1. Zn<sub>3</sub>Rh<sub>3</sub>Hf<sub>2</sub> (P4mm), (001) plane strained biaxially by +1%: PBE computed band gap 0.00 eV
2. PbV<sub>2</sub>O<sub>6</sub> (lead metavanadate) (C2/m), biaxially strained by +1.5% in the (001) plane, cell otherwise fixed: r2SCAN+rVV10 computed band gap 2.32 eV; vs experiment: unstrained PbV2O6 (Pnma): band gap = 2.6 eV
3. AlB<sub>2</sub>N<sub>3</sub> (P6<sub>3</sub>mc), (0001) plane strained biaxially by +1%: r²SCAN computed band gap 4.54 eV
4. HfTi3Si4 (P21/m), -2.25% uniaxial strain along [100]: WC computed band gap 0.00 eV
5. YN (Fm-3m), on the lattice of LaN: LDA (VWN)+SOC computed band gap 0.40 eV
6. m-hafnium oxide, (010) plane strained biaxially by -1%: r²SCAN computed band gap 4.60 eV; vs experiment: unstrained HfO2 (monoclinic, P21/c): band gap = 5.8 eV
7. BiSnSbSe<sub>4</sub>, atomically thin sheet: PBEsol computed band gap 0.44 eV
8. Sn<sub>4</sub>Cu<sub>3</sub>Au (P-3m1), +2.4% shear deformation between [11-20] and [1-100]: PBE computed band gap 0.00 eV
9. HfSnO4 (R-3m), at 15 GPa: LDA computed band gap 2.75 eV
10. Ni<sub>3</sub>PdGe<sub>2</sub>Si<sub>2</sub> (Pm), (001) plane strained biaxially by +2%: PBEsol computed band gap 0.00 eV
11. beta-magnesium chloride (P-3m1), biaxially strained by +1.5% in the (0001) plane, cell otherwise fixed: r²SCAN computed band gap 6.20 eV; vs experiment: unstrained MgCl2 (R-3m): band gap = 9.2 eV
12. GaSc<sub>3</sub>O<sub>6</sub> (R3), fixed In<sub>3</sub>GaO<sub>6</sub> cell: PBE computed band gap 3.82 eV
13. NiRuSi<sub>2</sub> (P2<sub>1</sub>), ε_[001] = -2%, uniaxial: RPBE computed band gap 0.00 eV
14. GaInSc<sub>4</sub>N<sub>6</sub> (Pm): HSE06 computed band gap 2.18 eV
15. V<sub>2</sub>Sn<sub>3</sub>S<sub>2</sub>Se<sub>8</sub> (P3m1): optB88-vdW computed band gap 0.00 eV
16. In<sub>2</sub>AgNaS<sub>4</sub> (C2/m): HSE06@PBE computed band gap 1.96 eV
17. Fe<sub>2</sub>BaP<sub>2</sub>O<sub>8</sub> (P-1): HSEsol computed band gap 2.73 eV; vs experiment: Fe2BaP2O8 (R-3): optical gap = 1.5 eV (optical spectroscopy)
18. WS2, sheet: PBE0@PBE computed band gap 2.97 eV
19. InB<sub>2</sub>N<sub>3</sub> (Cmc2<sub>1</sub>), (100) plane strained biaxially by -0.75%: r²SCAN computed band gap 1.54 eV
20. Zn5Se4Te (I-4m2): PBE0 computed band gap 2.82 eV
21. NbTiSi<sub>2</sub> (Pmmm): PBEsol computed band gap 0.00 eV
22. Na<sub>2</sub>KCl<sub>3</sub> (Immm): HSEsol computed band gap 6.28 eV
23. LiInCl4 (R-3m), at 2 GPa: GLLB-SC computed band gap 4.11 eV
24. LiAlS<sub>2</sub> (lithium aluminum disulfide) (P3m1): GW (G₀W₀@PBE) computed band gap 3.22 eV
25. Al<sub>2</sub>InPAs<sub>2</sub> (I-4m2), at p = 0.5 GPa: HSE06@PBE computed band gap 2.02 eV
26. AgMg2GaSe4 (Pmn21), +1.2% biaxial strain in the (010) plane: HSE06@PBE computed band gap 2.40 eV
27. rhombohedral lanthanum aluminate (R-3c): PBEsol computed band gap 3.94 eV; vs experiment: band gap = 5.6 eV (single crystal, optical measurement)
28. cubic diamond (carbon): WC computed band gap 4.16 eV; vs experiment: band gap = 5.4 eV (diamond, 300 K)
29. LuAgPF (R3m), at 8 GPa: HSE06@PBE computed band gap 1.24 eV
30. Al<sub>2</sub>CuNi (P4/mmm), (001) plane strained biaxially by -1%: TPSS computed band gap 0.00 eV
31. Bi2Te3 (R-3m), +2.4% biaxial strain in the (0001) plane, other dimensions held: PBE+D3 computed band gap 0.18 eV; vs experiment: unstrained Bi2Te3 (tellurobismuthite, R-3m): band gap = 0.15 eV
32. AlCo<sub>4</sub>Ge<sub>3</sub> (R3): optB88-vdW computed band gap 0.00 eV